Simulation summary

| compound | symmetry | system | theory | remark | result | lab value |
|---|---|---|---|---|---|---|
| hexagonal InTe (indium monotelluride) | P6̄m2, No. 187 | - | PBE+D3(BJ) | - | crystallographic density D_x 5.722 g/cm3; average nearest-neighbor distance 2.824 angstrom; a 4.323 angstrom; lattice parameter c 17.39 angstrom; ⟨d_NN⟩ (Te site, 3-fold coordination) 2.860 angstrom | InTe (tetragonal, I4/mcm): density 6.29 g/cm³ |
| trigonal Pd₂Mg₃ | P3̄m1, No. 164 | - | PET-MAD-S 1.6 (machine-learned potential) | - | G_Hill 28.69 GPa; VRH-averaged elastic modulus E 75.65 GPa; elastic modulus C11 103.5 GPa; elastic modulus C12 55.19 GPa; elastic modulus C13 46.30 GPa; elastic modulus C33 123.5 GPa | - |
| ordered W₀.₇₅Mo₀.₂₅O₂ | - | sheet | DFT (PBEsol) | - | electron affinity χ 5.18 eV | - |
| tetragonal Sr₂ZrRuO₆ | P4/mmm, No. 123 | - | MACE-MPA-0 (machine-learned potential) | - | cell volume per atom 13.8 Å³ per atom | - |
| orthorhombic BN (boron nitride) | Fmm2, No. 42 | +2.4% biaxial strain in the (010) plane, other dimensions held | DFT (LDA) | - | energy relative to the unstrained structure 34.03 meV/atom; mean biaxial stress (tension positive) 25.19 GPa | - |
| orthorhombic HfWTiN₃ | Imm2, No. 44 | - | DFT (PBEsol) | - | calculated bandgap 0.00 eV | - |
| monoclinic TaNb₃C₂N₂ | Pm, No. 6 | - | MACE-MPA-0 (machine-learned potential) | - | E_form -0.59 eV/atom | - |
| monoclinic In₆PAs₅ | Cm, No. 8 | - | r2SCAN+D3(BJ) | doubtful: it includes the strain energy of another functional's geometry | E_form -0.36 eV/atom | - |
| orthorhombic ordered Hf₀.₂₅Zr₀.₇₅O₂ | Cmmm, No. 65 | - | DFT (PBEsol) | doubtful | orientationally averaged effective hole mass (harmonic average) 0.765 m0 | - |
| tetragonal LiInTe₂ (lithium indium telluride) | P4/mmm, No. 123 | - | DFT (PBEsol) | - | crystallographic density D_x 5.964 g/cm3; average nearest-neighbor distance 2.945 angstrom | LiInTe2 (tetragonal, I-42d): density 4.87 g/cm³ |
| hexagonal Ta₄C₃Si | P6₃/mmc, No. 194 | - | DFT (r2SCAN) | - | incompressibility 281 GPa | - |
| orthorhombic Al₃N₂P | Imm2, No. 44 | - | DFT (LDA) | - | G_Hill 81.87 GPa; VRH-averaged elastic modulus E 208.2 GPa; VRH Poisson's ratio 0.271; empirically estimated Vickers hardness 12.36 GPa; speed of sound (longitudinal, polycrystalline) 9.300 km/s; aggregate shear-wave velocity V_S 5.211 km/s | - |
| rhombohedral MnBr₂ (manganese bromide) | R3̄m, No. 166 | - | rev-vdW-DF2 | not the ground state | cell volume per atom 26.5 Å³ per atom | - |
| cubic NaHg₂ | Fd3̄m, No. 227 | - | DFT (r2SCAN) | - | average DOS within approximately ±0.2 eV of the Fermi level 0.373 states/eV per atom | - |
| monoclinic ordered CoGe₁.₇₅Si₀.₂₅ | C2, No. 5 | -0.75% uniaxial strain along [100] | DFT (PBE) | - | cell volume per atom 14.3 Å³ per atom | - |
| perovskite potassium magnesium fluoride | Pm3̄m, No. 221 | - | r2SCAN+D3(BJ)-ATM | - | total (electronic + ionic) dielectric constant 6.0 | static permittivity 5.39 (single crystal, infrared reflectivity at room temperature) |
| hexagonal ordered NaMg₀.₅Zn₀.₅ | P6₃/mmc, No. 194 | - | DFT (LDA) | - | average DOS within approximately ±0.2 eV of the Fermi level 0.487 states/eV per atom; G_Hill 7.56 GPa; VRH-averaged elastic modulus E 20.46 GPa; elastic modulus C11 37.05 GPa; elastic modulus C12 23.93 GPa; elastic modulus C13 15.64 GPa | - |
| monoclinic MgZnW₂O₈ | P2, No. 3 | - | HSE06@PBE | - | calculated direct band gap 4.917 eV | - |
| monoclinic HfTi₃Si₃Ge | Pm, No. 6 | - | PET-OMAD-S (machine-learned potential) | - | G_Hill 87.30 GPa; VRH-averaged elastic modulus E 217.1 GPa; VRH Poisson's ratio 0.243; speed of sound (longitudinal, polycrystalline) 6.305 km/s; aggregate shear-wave velocity V_S 3.672 km/s; θ_D from the mean sound velocity 487.9 K | - |
| LaIn3 | Pm-3m | - | DFT (PBEsol) | - | incompressibility 60 GPa | - |
| ReO3-type tungsten(VI) oxide | - | -1% uniaxial strain along [110] | DFT (r2SCAN) | without LO-TO splitting | highest optical phonon frequency at Γ 606 cm⁻¹ | - |
| tetragonal W₂B (ditungsten boride) | I4/mcm, No. 140 | - | revTPSS | doubtful: it includes the strain energy of another functional's geometry | E_form -0.32 eV/atom | formation enthalpy -65.3 kJ/mol (tetragonal C16 CuAl2-type, 298 K) |
| tetragonal CO₂ (carbon dioxide) | P4₂/mnm, No. 136 | at 4 GPa | DFT (PBEsol) | - | ΔH relative to P41212 1002 meV/atom | - |
| cubic perovskite BTO | - | - | GLLB-SC | - | calculated bandgap 3.65 eV | band gap 3.41 eV (thermal gap from high-temperature equilibrium conductivity (above 600 C), conductivity minimum vs PO2) |